{"formula": "nickel monoaluminide(10-11)", "sg": "P6/mmm, hexagonal", "case": "10.5 Å thick layer", "lab value": "bulk NiAl (CsCl structure, Pm-3m): band gap = 0 eV (metallic, no gap)", "xc": "DFT (PBE)", "calculated E_gap [eV]": 0.0}
{"formula": "sodium nitrite(100)", "sg": "Imm2, orthorhombic", "case": "3.5 Å thick layer", "lab value": "bulk NaNO2 (Imm2): optical gap = 3.22 eV (77 K, optical absorption onset)", "xc": "DFT (PBEsol)", "calculated E_gap [eV]": 2.8}
{"formula": "Al3YN4", "sg": "R-3m, rhombohedral", "xc": "DFT (PBEsol)", "calculated E_gap [eV]": 0.4}
{"formula": "VTaO5(010)", "sg": "P21/m, monoclinic", "case": "3.7 Å thick layer", "xc": "r2SCAN meta-GGA", "calculated E_gap [eV]": 2.2}
{"formula": "Ba3SrO4", "sg": "Pm-3m", "xc": "r2SCAN meta-GGA", "calculated E_gap [eV]": 2.5}
{"formula": "Te2GeO6", "sg": "P21/c, monoclinic", "xc": "DFT (PBE)", "calculated E_gap [eV]": 3.5}
{"formula": "Zn2CdMgSe4", "sg": "Cm, monoclinic", "xc": "r2SCAN meta-GGA", "calculated E_gap [eV]": 1.9}
{"formula": "Mg2Sr2Ba2P3Cl3", "sg": "Cm, monoclinic", "xc": "HSE06 hybrid DFT", "calculated E_gap [eV]": 0.6}
{"formula": "CsPbI2Br perovskite", "sg": "P4/mmm", "xc": "HSE06@PBE", "calculated E_gap [eV]": 1.8}
{"formula": "HfZrTiGeO8", "sg": "P222", "xc": "HSE06 hybrid DFT", "calculated E_gap [eV]": 4.6}
{"formula": "hexagonal-diamond germanium", "sg": "P63/mmc, hexagonal", "xc": "HSE03", "calculated E_gap [eV]": 0.3}
{"formula": "SnSSe", "sg": "C2/m, monoclinic", "lab value": "SnSSe (alloy, P-3m1): band gap = 1.59 eV (nanostructure, diffuse reflectance)", "xc": "HSE06 hybrid DFT", "calculated E_gap [eV]": 1.4}
{"formula": "cristobalite-type germanium dioxide", "sg": "P41212, tetragonal", "lab value": "GeO2 (amorphous): optical gap = 5.6 eV (absorption edge, fused glass)", "xc": "r2SCAN meta-GGA", "calculated E_gap [eV]": 4.0}
{"formula": "tungsten mononitride", "case": "(10-10) slab, thickness t ≈ 8 Å", "xc": "PW91", "calculated E_gap [eV]": 0.0}
{"formula": "Al4Sc4InYN10", "sg": "P-1, triclinic", "xc": "PBE0", "calculated E_gap [eV]": 2.9}
{"formula": "Cu3Si", "case": "(100) film, about 7 Å thick, with Ag for the outermost Cu", "xc": "DFT (PBE)", "calculated E_gap [eV]": 0.0}
{"formula": "antimony tribromide", "sg": "C2/m, monoclinic", "xc": "LDA (VWN)", "calculated E_gap [eV]": 2.1}
{"formula": "3R-MoSSe", "sg": "R3m", "case": "sheet, 2 layers", "lab value": "MoSSe (P3m1): optical gap = 1.78 eV (film, 1 layer, 0 K, photoluminescence of the neutral exciton)", "xc": "PBE+D3(BJ)", "calculated E_gap [eV]": 0.9}
{"formula": "ordered Hf0.5Zr0.5O2(001)", "sg": "P21, monoclinic", "case": "15.6 Å thick layer", "xc": "HSE06@PBE", "calculated E_gap [eV]": 4.4}
{"formula": "molybdenum phosphide", "case": "(10-10) slab, thickness t ≈ 8 Å", "xc": "DFT-LDA", "calculated E_gap [eV]": 0.0}
{"formula": "AlIn2As3", "sg": "I-4m2, tetragonal", "xc": "HSE06@PBE", "calculated E_gap [eV]": 1.0}
{"formula": "In3Al3P4As2", "sg": "Cm, monoclinic", "xc": "GW (G0W0@PBE)", "calculated E_gap [eV]": 2.0}
{"formula": "NaK2Cl3", "sg": "I4/mmm, tetragonal", "xc": "DFT-LDA", "calculated E_gap [eV]": 4.4}
{"formula": "zinc silicon nitride(11-20)", "sg": "P3m1, trigonal", "case": "6.1 Å thick layer", "xc": "HSE06@PBE", "calculated E_gap [eV]": 2.8}